DFT results

Q: What does PBE give for CoNi₃Si₄ [Pmc2₁]?
A: The lattice constant a is 3.239 Å, the unit-cell edge length b is 11.46 Å, the c-axis lattice parameter is 5.218 Å, the volumetric mass density is 5.957 g cm⁻³, the average nearest-neighbor distance ⟨dNN⟩ is 2.283 Å and the minimum first-shell distance around Si is 2.261 Å.

Experiment gives BaZrO3 (Pm-3m) a highest zone-centre phonon of 516 cm⁻¹ (cubic perovskite, single crystal, infrared reflectivity with Kramers-Kronig analysis).
Q: What does PBE give for cubic perovskite barium zirconate (remark: without LO-TO splitting)?
A: The maximum zone-center phonon frequency (no LO-TO splitting) is 468 cm^-1.

Q: What does Tersoff (force field) give for SiGe [Pmma]?
A: The volume per atom is 21.3 Å3/atom.

Q: What does HSEsol give for a 2D form of SnGeSe₄ (+1.2% biaxial strain in its plane)?
A: The calculated lowest direct bandgap is 1.025 eV.

Task: estimate the PBEsol result for FePtNi₆ [Pmm2] (+2% biaxial strain in the (010) plane).
Answer: D(E) averaged from about 0.2 eV below to about 0.2 eV above EF 1.289 states/eV per atom, spin polarisation in the vicinity of the Fermi level -70.45 %, max. atomic spin moment ms 2.903 μB, strain energy per atom 9.986 meV per atom and mean in-plane stress (negative in compression) 7.321 GPa

Q: What does PBE give for TmMn₂B₂C [I4/mmm]?
A: The D(E) averaged from about 0.2 eV below to about 0.2 eV above EF is 1.535 states/eV per atom, the spin polarisation in the vicinity of the Fermi level is -73.10 % and the max. atomic spin moment ms is 2.371 μB.

Task: estimate the PBEsol result for GaSc₂N₃ [P3m1].
Answer: me* 0.31 m₀

Measurements on unstrained TiO2 (rutile, P42/mnm) find a highest zone-centre phonon of 826 cm⁻¹ (B2g, highest Raman-active mode).
Q: What does GFN1-xTB (tight binding) give for rutile titanium dioxide [P4₂/mnm] (+3% biaxial strain in the (100) plane) (remark: without LO-TO splitting)?
A: The maximum zone-center phonon frequency (no LO-TO splitting) is 642 cm^-1.

Task: estimate the LDA result for HfSi₃C₂Ge₂ [P3m1].
Answer: volume per atom 14.7 Å3/atom

Q: What does PBE give for LuTaO₄ (lutetium tantalate) [P4̄m2]?
A: The formation energy is -3.12 eV/atom.

Q: What does HSE06@PBE give for SrCaZr₂O₆ [I4̄2m] (+1% uniaxial strain along [001])?
A: The calculated lowest direct bandgap is 5.694 eV.

Q: What does LDA give for FeAg [R-3m] (+1.6% biaxial strain in the (10-10) plane, other dimensions held)?
A: The D(E) averaged from about 0.2 eV below to about 0.2 eV above EF is 1.015 states/eV per atom, the average Fermi velocity is 3.597 10⁵ m/s, the spin polarisation in the vicinity of the Fermi level is -69.10 % and the max. atomic spin moment ms is 2.788 μB.

Q: What does PBEsol give for La₂GaAlO₆ [P4/mmm] (remark: doubtful)?
A: The hole effective mass mh* harmonically averaged over directions is 0.916 m₀.

Task: estimate the PBEsol+D3(BJ) result for InGa2P3 [P3m1] (+1.5% biaxial strain in the (0001) plane, other dimensions held).
Answer: me* 0.08 m₀

Task: estimate the MACE-MPA-0+D3(BJ) (machine-learned potential) result for RuPtGeSi [P2₁] (-0.75% biaxial strain in the (010) plane).
Answer: volume per atom 13.8 Å3/atom

Task: estimate the PBEsol result for BaPbCu₄O₄ [I4̄m2].
Answer: me* 0.82 m₀

Q: What does EAM (force field) give for W3Mo [P-1]?
A: The ΔE relative to the P2/m configuration is 1.581 meV per atom.

Task: estimate the PBE result for PbZnSeTe [P3m1].
Answer: lowest optical phonon frequency at Γ (imaginary shown as negative) 14.00 cm^-1

Q: What does HSE06@PBE give for Al₂PSb [P4̄m2]?
A: The calculated energy gap is 1.23 eV.

Q: What does PBE give for MoAlN₂ [P3m1] (remark: without LO-TO splitting)?
A: The maximum zone-center phonon frequency (no LO-TO splitting) is 722 cm^-1.

Q: What does revPBE give for InGaAl2O6 [R3]?
A: The me* is 0.28 m₀.

Task: estimate the r2SCAN result for Ti₂Si₃C₅ [P3m1].
Answer: me* 0.69 m₀

Task: estimate the PBEsol result for MgSn₄O₅ [P6₃mc].
Answer: volumetric mass density 5.396 g cm⁻³, average nearest-neighbor distance ⟨dNN⟩ 2.139 Å, lattice constant a 3.319 Å, c-axis lattice parameter 37.37 Å and average distance from the Sn site to its 4 nearest neighbors 2.399 Å

Task: estimate the r2SCAN+D3(BJ) result for half-Heusler MgCuBi (remark: without LO-TO splitting).
Answer: maximum zone-center phonon frequency (no LO-TO splitting) 201 cm^-1

Task: estimate the PET-OMAD-S (machine-learned potential) result for Sn₄ZnSe₅ [I4/mmm].
Answer: lowest optical phonon frequency at Γ (imaginary shown as negative) -102.3 cm^-1

As measured, unstrained TiFe2 (P63/mmc) has a volume of 12.89 Å³/atom (diffraction).
Q: What does EAM (force field) give for C14 Laves phase TiFe₂ (+2% biaxial strain in the (11-20) plane)?
A: The volume per atom is 13.6 Å3/atom.

Q: What does PBEsol give for Mg₂PtPb [P6₃/mmc] (at 2 GPa)?
A: The lattice constant a is 4.694 Å, the c-axis lattice parameter is 8.343 Å, the volumetric mass density is 9.405 g cm⁻³, the average nearest-neighbor distance ⟨dNN⟩ is 2.704 Å, the minimum first-shell distance around Mg is 2.702 Å and the maximum distance from Mg to its first-shell neighbors is 3.083 Å.

Task: estimate the PET-OMat-S (machine-learned potential) result for NaLuS₂ (sodium lutetium sulfide) [R3̄m] (+3.6% shear strain between [1-100] and [11-20]).
Answer: strain energy per atom 3.596 meV per atom and shearing stress (τ) 1.485 GPa

Task: estimate the PET-OMat-S (machine-learned potential) result for Ti₂NBr [P6̄m2] (-1% biaxial strain in the (0001) plane).
Answer: volume per atom 13.5 Å3/atom

Q: What does PBE+D3 give for PbGeF₈ [C2/m]?
A: The calculated energy gap is 1.55 eV.

Q: What does PBE give for Hf₅NbN₆ [P3̄m1] (-1% biaxial strain in the (0001) plane)?
A: The volume per atom is 11.4 Å3/atom.

Q: What does PET-OMAD-S (machine-learned potential) give for WZrGe₂Si₂ [Amm2]?
A: The bulk modulus B is 156 GPa.